First-principles data

- rock-salt chromium(III) nitride in Fm3̄m: PBE (remark: not the ground state) elastic Debye temperature 658.6 K
- Al2 Co1 Mn1 in P4/mmm, +1.2% (110) biaxial strain: MACE-MPA-0 (machine-learned potential) volume 12.3 Å³ per atom
- Ag12 Sb1 Sn3 in Pmm2: PBEsol volume 18.3 Å³ per atom
- Bi1 Cl6 Cu1 Rb2 in P3̄m1: PBEsol volume 27.9 Å³ per atom
- ordered SnS₁.₂₅Se₀.₇₅ in R3m, +0.8% (0001) biaxial strain: LDA strain normal to the (0001) plane -0.374 %
- Be2 Cd1 Hg1 S4 in P3m1: PBE (remark: doubtful) static dielectric constant 11.4
- HfMoN2 in P-3m1: PBE formation energy -0.83 eV per atom
- O10 Ta3 V1 in Pm: LDA (remark: doubtful) electron effective mass 2.58 electron masses
- Co1 Ge2 Pd1 Pt2 Si2 in I4mm, +0.5% (001) biaxial strain: revPBE volume 15.1 Å³ per atom
- baddeleyite-type NbNO: PBE0@PBE computed band gap 3.71 eV; vs expt.: NbNO (P21/c): band gap = 2.1 eV (film)
- Al8 Au3 Ti1 in C222: EAM (force field) lowest optical phonon at the zone centre (negative if imaginary) -36.32 cm⁻¹
- ordered Ni₂Sn₀.₅Si₀.₅ in P6̄m2: PBE density 8.371 g/cm³, mean distance to the nearest neighbour 2.404 Å, lattice constant a 4.119 Å, lattice constant c 5.152 Å, mean distance from the Sn site to its 11 nearest neighbours 2.608 Å
- Sb1 Sc1 Se2 Te1 in R3m: HSE06 computed smallest direct gap 1.046 eV
- HfPtSi4 in Amm2: r²SCAN (remark: doubtful: it includes the strain energy of another functional's geometry) formation energy -0.14 eV per atom
- h-boron nitride, sheared by +2.25% between the [112̄0] and [11̄00] axes: PBE (remark: doubtful) hole mass (harmonic mean over directions) 0.970 m_e
- Sn3GeO4 in Cm: rev-vdW-DF2 volume 17.2 Å³ per atom
- O4 V3 in Fd3̄m: PBE (remark: not the ground state; doubtful) density of states within about 0.4 eV of the Fermi level 0.768 states/eV per atom
- Zr5AgSb3 in P63/mcm, +1.6% uniaxial strain along [11-20]: PBE lattice constant c 5.883 Å, density 7.868 g/cm³, mean distance to the nearest neighbour 2.918 Å, shortest distance from Sb to its first shell of neighbours 2.964 Å, longest distance from Sb to its first shell of neighbours 3.140 Å, mean transverse strain -0.384 %
- Cu1 Li1 O6 Ta2 in R32: PBEsol formation energy -2.43 eV per atom
- MoTe₂ (molybdenum(IV) telluride), two-dimensional crystal: PET-OMat-S (machine-learned potential) mean in-plane Young's modulus of the sheet 73.64 N/m
- In2 O7 Si1 Sn1 in Cm: PBEsol electron effective mass 0.27 electron masses
- PbSnCSe in R3m: RPBE computed smallest direct gap 0.650 eV
- O6 Sn1 Sr2 Ti1 in Fm3̄m: vdW-DF-C09 volume 12.8 Å³ per atom
- Ge2 Ni6 P1 in P6̄2m, -1% (0001) biaxial strain: PBEsol volume 11.3 Å³ per atom
- C2 Ta1 Ti1 in Imma: PET-OMat-S (machine-learned potential) energy relative to the R-3m order -2.153 meV/atom
- B4 magnesium monoxide, at 1.5 gigapascals: SCAN hole mass (harmonic mean over directions) 0.907 m_e
- ordered Sn₀.₅Si₀.₅O₂ in P6₃mc: r2SCAN+rVV10 formation energy -2.15 eV per atom
- AgBiSe₂ (silver bismuth diselenide) in I4₁/amd: r2SCAN+rVV10 (remark: doubtful: the gap is so narrow that the bands may be crossed or inverted) computed smallest direct gap 0.181 eV
- AgCu7O4 in P2/m: HSEsol computed smallest direct gap 1.832 eV
- CdSnAs₂ (cadmium tin diarsenide) in R3̄m: PBE+D3(BJ) volume 22.8 Å³ per atom
- Ag1 Co1 Si2 in Pmn2₁, at 1.5 gigapascals: PBEsol lattice constant a 3.146 Å, lattice constant b 5.676 Å, lattice constant c 6.083 Å, density 6.816 g/cm³, mean distance to the nearest neighbour 2.332 Å, shortest distance from Ag to its first shell of neighbours 2.395 Å
- Bi1 Se4 Ta1 in P6̄m2: PBE+D3(BJ) density of states within about 0.2 eV of the Fermi level 0.750 states/eV per atom